First-principles data

As measured, unstrained BaTiO3 (perovskite, P4mm) has a band gap of 3.3 eV (approximate). TASK predicts that tetragonal barium titanium oxide (+2.4% uniaxial strain along [110]) has a calculated bandgap of 2.57 eV.

HSE06 hybrid DFT predicts that Mg2PdH4 (magnesium palladium hydride) in #139 has a calculated bandgap of 0.00 eV.

HISS gives Ru2N (ruthenium nitride) in #141 a calculated bandgap of 0.00 eV.

Measurements on Cr3C2 (Pnma) find a band gap of 0 eV (metallic, no gap). optPBE-vdW gives Cr3C2 in Cmcm a calculated bandgap of 0.00 eV.

HSE03 gives Fe2Co2Al in R-3m a calculated bandgap of 0.00 eV.

DFT-LDA gives HfNi6Ge6 (hafnium nickel germanide) in #191 (+1.5% biaxial strain in the (0001) plane, other dimensions held) a calculated bandgap of 0.00 eV.

MVS predicts that FePdF6 (iron palladium fluoride) in #148 has a calculated bandgap of 0.00 eV.

AM05+SOC gives Heusler TiRu2Ga in #225 a calculated bandgap of 0.00 eV.

HSE06 hybrid DFT gives W2SO5 in #99 a calculated bandgap of 1.64 eV.

vdW-DF2 predicts that In5N4P in I-4m2 has a calculated bandgap of 0.00 eV.

HSE06+D3 gives CS2 (carbon disulphide) in #166 a calculated bandgap of 4.16 eV.

DFT-LDA predicts that CaGa2Te4 (calcium gallium telluride) in #111 has a calculated bandgap of 0.34 eV.

Experiment gives DyNbO4 (C2/c) an optical gap of 4.93 eV (from a fit with excitons, not a Tauc plot, at room temperature, by diffuse reflectance, on a powder). HISS predicts that M-dysprosium orthoniobate has a calculated bandgap of 5.98 eV.

HSE12s gives intermetallic MoOs3 in #59 (+1.5% biaxial strain in the (100) plane, other dimensions held) a calculated bandgap of 0.00 eV.

SOGGA predicts that RhNi3Cu3Al in R3m has a calculated bandgap of 0.00 eV.

LAK predicts that Mg7Tl in P-6m2 has a calculated bandgap of 0.00 eV.

HSE12s gives Hf2Fe2RhPdAl2 in #115 a calculated bandgap of 0.00 eV.

AM05 gives MnSn2TaO8 in Cmmm a calculated bandgap of 0.00 eV.

DD-PBE0 predicts that TlYbS2 in P63/mmc (on the lattice of CsYbS2) (remark: 4f levels left out) has a calculated bandgap of 1.85 eV.

HSE06 hybrid DFT gives InScAl2N4 (indium scandium aluminum nitride) in #119 a calculated bandgap of 3.18 eV.

BEEF-vdW predicts that Mg4PdHg2 in R-3m has a calculated bandgap of 0.00 eV.

HSE06 hybrid DFT gives KLiCrO4 (potassium lithium chromium oxide) in #82 (+2% biaxial strain in the (001) plane) a calculated bandgap of 4.59 eV.

HSE06+D3(BJ) gives Mg2Ga2S2Se3 in P-3m1 a calculated bandgap of 1.88 eV.

HSEsol predicts that intermetallic Fe5Pt4Ni in #123 has a calculated bandgap of 0.00 eV.